Computed values

When LaMg2 [Fd-3m] (on the lattice of LaAl2) is calculated with r2SCAN, the density of states within about 0.2 eV of the Fermi level is 0.568 states/eV per atom. We ran PBEsol on tetragonal Fe4Co3Pt [#123] (+2% isotropic strain within the (100) plane) and found that its density of states within about 0.2 eV of the Fermi level is 0.983 states/eV per atom, its spin polarisation near the Fermi level is -68.50 %, its largest spin moment on one atom is 2.775 μB, its energy relative to the unstrained cell is 4.663 meV/atom and its mean in-plane stress, positive in tension is 3.123 GPa. When L10 PdZn [#123] (uniaxially strained by +0.8% along [001]) is calculated with rVV10, the density of states within about 0.2 eV of the Fermi level is 0.223 states/eV per atom, the mean Fermi velocity is 11.12 10⁵ m/s, the energy relative to the unstrained cell is 0.177 meV/atom and the uniaxial stress, positive in tension is 0.562 GPa. We ran r2SCAN on cubic niobium metal [#229] and found that its density of states within about 0.2 eV of the Fermi level is 1.470 states/eV per atom, its mean Fermi velocity is 5.759 10⁵ m/s, its Drude plasma energy (mean over directions) is 9.187 eV and its resistivity times mean free path, ρλ (mean over directions) is 3.993 10⁻¹⁶ Ω m². When it is measured, the plasma energy is 7.91 eV (from infrared Drude fit, optical) and the product of resistivity and mean free path is 3.7 10⁻¹⁶ Ω m² (the empirical constant of Goodman and Kuhn). When hexagonal dimanganese phosphide [#189] (FM ordering) is calculated with revTPSS (remark: doubtful: the average over energy may be far from the value at the Fermi level itself, and can even change the other way), the density of states within about 0.2 eV of the Fermi level is 0.804 states/eV per atom. We ran r2SCAN+SOC on hexagonal In6GaSb [#187] and found that its density of states within about 0.2 eV of the Fermi level is 0.507 states/eV per atom. We ran PBEsol on TiNbS4 [P3m1] and found that its density of states within about 0.2 eV of the Fermi level is 0.408 states/eV per atom. When tetragonal CoAl2 [#139] is calculated with r2SCAN, the density of states within about 0.2 eV of the Fermi level is 0.471 states/eV per atom, the mean Fermi velocity is 3.285 10⁵ m/s, the shear modulus (Hill average) is 69.92 GPa, the Young's modulus (Hill average) is 182.8 GPa, the elastic constant C11 is 189.6 GPa and the elastic constant C12 is 168.2 GPa.